Simulation summary

crystal	symmetry	system	experiment	functional	remark	result
Ge2 Ni1 Y1	Cmcm	-	-	PET-OMAD, Reuss's bound at 300 K (on a structure that the potential relaxed and DFT didn't)	-	Reuss bulk modulus at 300 K by a learned potential 96 GPa
Ca1 H6 Ir1	R3m	-	-	r²SCAN	-	lowest optical vibration -2696 cm⁻¹; highest vibration at Γ, without the longitudinal shift 2075 cm⁻¹
Cl1 Se2 Sn2 Tl1	Pmn2₁	-	-	DD-r²SCANH with spin-orbit coupling	-	theoretical band gap 1.0 eV
Ho1 In2 Li1	Fm3̄m	-	-	r²SCAN	-	formation energy -0.5 eV per atom
In1 Li1 S4 Ti1	Imma	-	-	r²SCAN	-	theoretical band gap 0.8 eV
P5 Sc1	P2₁/m	-	-	r²SCAN	-	theoretical Kane energy of the transition across the least direct gap 0.26 eV
Cl4 Nb1 O3 W1	Cm	-	-	r²SCAN+rVV10	-	volume 21 Å³ per atom
V3RhH	Amm2	-	-	r²SCAN+rVV10	-	highest vibration at Γ, without the longitudinal shift 1542 cm⁻¹; lowest optical vibration 147 cm⁻¹; frequency of H in step with its own copies 1423 cm⁻¹
B4 Co2 Mn1	Immm	-	-	r²SCAN	-	spin polarisation of the current 0.0 %; lowest plasma frequency of any direction 2.39 eV; highest plasma frequency of any direction 3.29 eV; resistivity times mean free path 18.7 10⁻¹⁶ Ω m²; resistivity times mean free path, along the best axis 14.5 10⁻¹⁶ Ω m²; resistivity times mean free path, along the worst axis 26.6 10⁻¹⁶ Ω m²
PbSnI4	P3m1	-	-	rev-vdW-DF2	-	formation energy -0.5 eV per atom
Cd2At2IO9(IO3)	P21	-	-	r²SCAN+rVV10	without LO-TO splitting	highest zone-center phonon 785 cm⁻¹
N2 Pa1 Sr1	P6₃/mmc	-	-	GGA-PBEsol	-	volume 16 Å³ per atom
Hf1 Nb4 Ta1	P2/m	-	-	r²SCAN	-	density 10.84 g/cm³; energy above competing phases 31 meV/atom; states at Fermi level 1.26 per eV per atom
Ba1 O8 Sn2 V2	R3̄m	-	-	r²SCAN	-	hole mass in the heaviest direction 11.43 mₑ; holes' distance to the next band at their edge 1.27 eV; electrons' least distance to the next band, among the states near their edge 0.01 eV; holes' least distance to the next band, among the states near their edge 1.22 eV
Ba3Br5F	Amm2	-	-	r²SCAN+rVV10	-	largest coupling of a longitudinal thickness vibration 8.2 %; largest longitudinal piezoelectric strain coefficient 21.9 pC/N; largest longitudinal piezoelectric stress coefficient 0.68 C/m²; largest longitudinal piezoelectric voltage coefficient 185.8 mV m/N; hydrostatic piezoelectric coefficient 7.0 pC/N; largest piezoelectric shear coefficient 47.2 pC/N
Al2 Ge1 S2 Si1	P2₁/m	-	-	HSE	-	theoretical least direct gap 1.19 eV; density 2.59 g/cm³; energy above competing phases 53 meV/atom
Nb3 Os2 Re1	P3̄m1	-	-	linear response in PBEsol	-	electron-phonon coupling λ 1.65
L12 TiZn3	Pm-3m	-	volume = 15.20 Å³/atom (diffraction)	r²SCAN	-	volume 15 Å³ per atom
TeSeO4	P21	-	-	r²SCAN+rVV10	-	formation energy -0.9 eV per atom
TiFe	Pm-3m	-	-	phonons alone in r²SCAN, at 300 K	-	mean free path of electrons at 300 K in r2SCAN 37.9 nm
potassium hexachloroniobate(V) (KNbCl₆)	R3	-	-	r²SCAN+rVV10	-	magnetic moment 0.0 μB per atom
LiSi2N3	Cmc21	-	-	r²SCAN	-	density-of-states mass of the electrons 1.03 mₑ; electron mass in the lightest direction 0.42 mₑ; electron mass in the heaviest direction 1.74 mₑ; electrons' distance to the next band at their edge 0.09 eV; density-of-states mass of the holes 5.86 mₑ; hole mass in the lightest direction 0.97 mₑ
V2MoO8	Pmmn	-	-	r²SCAN	without LO-TO splitting	highest zone-center phonon 1039 cm⁻¹
Ac1 Cl4 Li1	I4₁/a	ion: Li, by: vacancy	-	the learned potential PET-MAD (on structures that it relaxed and DFT didn't)	-	migration barrier for Li by vacancies, by a learned potential 0.21 eV; migration barrier for Li by vacancies in all three directions, by a learned potential 0.21 eV